DFT results

Q: What does EAM (force field) give for FePt3Cu2 [Cmmm] (remark: without LO-TO splitting)?
A: The top optical phonon is 238 cm-1.

Q: What does DFT (PBEsol) give for the (010) surface of anticotunnite Mg2Si (film thickness 4.2 Å)?
A: The electron affinity is 3.44 eV.

Q: What does HSE12s give for the (10-10) surface of intermetallic Ca2Ag6Zn [#164] (film thickness 10.1 Å)?
A: The work function is 3.21 eV.

Q: What does DFT (PBEsol) give for a Zn-for-Co substitution (site 1 of 2) in G-phase Ti6Co7Al16 (1/7 substitution)?
A: The density of states within about 0.4 eV of the Fermi level is 0.567 states/eV per atom.

Task: estimate the DFT (PBEsol) result for the (110) surface of strontium bismuth oxide Sr3Bi2O [#63] (film thickness 11.3 Å).
Answer: surface energy 0.61 J/m2

Task: estimate the r2SCAN meta-GGA result for the (100) surface of AuAsTe [#12] (film thickness 5.7 Å).
Answer: electron affinity 3.87 eV

Q: What does HSE06 hybrid DFT give for the (110) surface of intermetallic Mg4Sc3Ag [#123] (film thickness 7.4 Å) (remark: doubtful: it includes the strain energy of another functional's geometry)?
A: The surface energy is 1.09 J/m2.

Task: estimate the MACE-MPA-0 (machine-learned potential) result for a neutral Cu vacancy in copper cobalt nickel sulfide CuCoNiS4 [#74] (28-atom cell, μ_i = μ_i(pure element)).
Answer: defect formation energy 0.99 eV

Q: What does DFT (PBEsol) give for the (100) surface of intermetallic Ti2Al3 [#139] (film thickness 5.6 Å)?
A: The surface energy is 1.60 J/m2.

Q: What does HSE06+D3(BJ) give for a sheet of PtPdTe3S [P3m1] (2 layers)?
A: The computed band gap is 0.00 eV.

As measured, KCeSiS4 (P21) has a = 6.52, b = 6.598, c = 8.692 Å (powder diffraction, on the paper's own axes).
Q: What does DFT (PBEsol) give for KCeSiS4 [P21]?
A: The lattice constant a is 6.443 Å, the lattice constant b is 6.545 Å, the lattice constant c is 8.660 Å and the β of the conventional cell is 107.6 °.

Q: What does DFT (PBEsol) give for ordered In0.5Ga0.5Al2NP2 [#8]?
A: The mean electron mass is 0.16 m_e.